First-principles data

* Mg2Co3Ni3C2 [P-4m2]: DFT (r2SCAN) volume 10.6 Å3/atom
* rutile stannic oxide [P4_2/mnm], +1.2% biaxial strain parallel to (001): rigid-ion Morse (force field) volume 12.2 Å3/atom [experiment: unstrained SnO2 (P42/mnm): volume = 11.92 Å³/atom (diffraction)]
* Al3As2PO12 [C2], uniaxial strain ε = +1.6% along [001]: CHGNet 0.3.0 (machine-learned potential) volume 14.9 Å3/atom
* nickel digermanide (NiGe2) [P-3m1]: DFT-PBE volume 15.6 Å3/atom